LAK run on half-Heusler YPtSb finished: calculated minimum vertical gap between the valence and conduction bands = 0.30 eV; vs observed: band gap = 0.16 eV (high-temperature resistivity)
LAK run on Rh2O3 (space group R-3c) finished: mean atomic volume = 11.1 Å3/atom